DFT results

defect chalcopyrite HgGa₂S₄
functional: HSE06@PBE
computed band gap: 2.68 eV
experimental value: band gap = 2.84 eV (300 K, same data interpreted as direct gap, unpolarized, optical measurements)

Li₅SbO₅ [C2/m, No. 12], uniaxially strained by +1.5% along [001]
functional: PET-OMat-S (machine-learned potential)
volume: 10.1 Å³/atom
experimental value: unstrained Li5SbO5 (C2/m): volume = 9.64 Å³/atom (diffraction)

W2S3Se [P3m1], +3% uniaxial strain along [11-20]
functional: GW (G0W0 from LDA)
remark: doubtful
computed band gap: 1.21 eV

PbV₂O₆ [Pnma, No. 62], +1.2% [001]/[010] shear strain
functional: GGA-PBEsol
computed band gap: 2.01 eV
experimental value: unstrained PbV2O6 (Pnma): band gap = 2.6 eV

In₂GaAlP₄ [I4̄, No. 82], ε_biax = -1% in the (100) plane
functional: GFN1-xTB (tight binding)
volume: 23.6 Å³/atom

Mo₂SeTe₃ [P3m1, No. 156], ε_biax = -0.75% in the (0001) plane
functional: PBE+D3(BJ)
volume: 22.7 Å³/atom

CdHgZn₃Te₅ [Cm, No. 8], uniaxially strained by +2% along [001]
functional: GGA-PBEsol
computed smallest direct gap: 0.499 eV

WS₂, 2D form, +0.8% in-plane uniaxial strain perpendicular to the shortest lattice vector
functional: PET-OMat-S (machine-learned potential)
remark: without LO-TO splitting
highest zone-center phonon: 425 cm-1

MoNbTe₄, 2D form
functional: r²SCAN
work function: 5.09 eV

WTiO₄ [I4̄m2, No. 119], ε_biax = -1.5% in the (001) plane
functional: DFT-LDA
volume: 10.2 Å³/atom

KRbCu₂O₃ [R3̄m, No. 166]
functional: DFT-LDA
volume: 22.2 Å³/atom

VCo2NiSi2 [P21/m]
functional: SevenNet-l3i5 (machine-learned potential)
formation energy: -0.56 eV/atom

MnO [R-3m]
functional: GGA-PBEsol
highest zone-centre vibration of the computed cell: 433.1 cm⁻¹
largest spin moment on one atom: 4.263 μB
experimental value: ordered moment = 4.7 μB (NaCl type, rhombohedrally distorted, for Mn)

phenacite-type Ge₃N₄, ε_biax = +2% in the (0001) plane
functional: PET-OMat-S (machine-learned potential)
volume: 13.1 Å³/atom

B₂NP [P3m1, No. 156], uniaxially strained by +2% along [0001]
functional: r²SCAN
energy relative to the unstrained cell: 6.907 meV/atom
uniaxial stress, positive in tension: 12.53 GPa

2H-MoSSe [P6₃mc, No. 186]
functional: PET-OMat-S+D3(BJ) (machine-learned potential)
volume: 18.5 Å³/atom

GeSb₂Se₄, 2D form, +2% in-plane uniaxial strain perpendicular to the shortest lattice vector
functional: rev-vdW-DF2
energy relative to the unstrained cell: 1.988 meV/atom
uniaxial stress, positive in tension: 1.549 N/m

In₂Ga₅As₇ [P1, No. 1]
functional: PET-MAD-S 1.6 (machine-learned potential)
lowest optical phonon at the zone centre (negative if imaginary): 50.78 cm⁻¹

InGa₃AlAs₅ [Imm2, No. 44], ordering with Imm2 symmetry, 20% of pairs unlike
functional: GFN1-xTB (tight binding)
energy relative to the Imm2 order with 40% unlike pairs: -20.40 meV/atom

Ni₂TlSe₂ [I4/mmm, No. 139]
functional: revTPSS
density of states within about 0.2 eV of the Fermi level: 0.927 states/eV per atom

W3MoSe4Te4 [Pmm2], -1% uniaxial strain along [001]
functional: PBE+D3(BJ)
remark: doubtful
hole mass (harmonic mean over directions): 1.256 m_e

Ca2HgSb [Fm-3m], +2% biaxial strain in the (111) plane
functional: GGA-PBEsol
remark: doubtful
energy relative to the unstrained cell: 4.548 meV/atom

BaFe2ZrO6 [P4/mmm]
functional: GGA-PBEsol
lowest optical phonon at the zone centre (negative if imaginary): -227.9 cm⁻¹

YAgTi₂O₆ [Pmn2₁, No. 31]
functional: HSE
computed smallest direct gap: 2.984 eV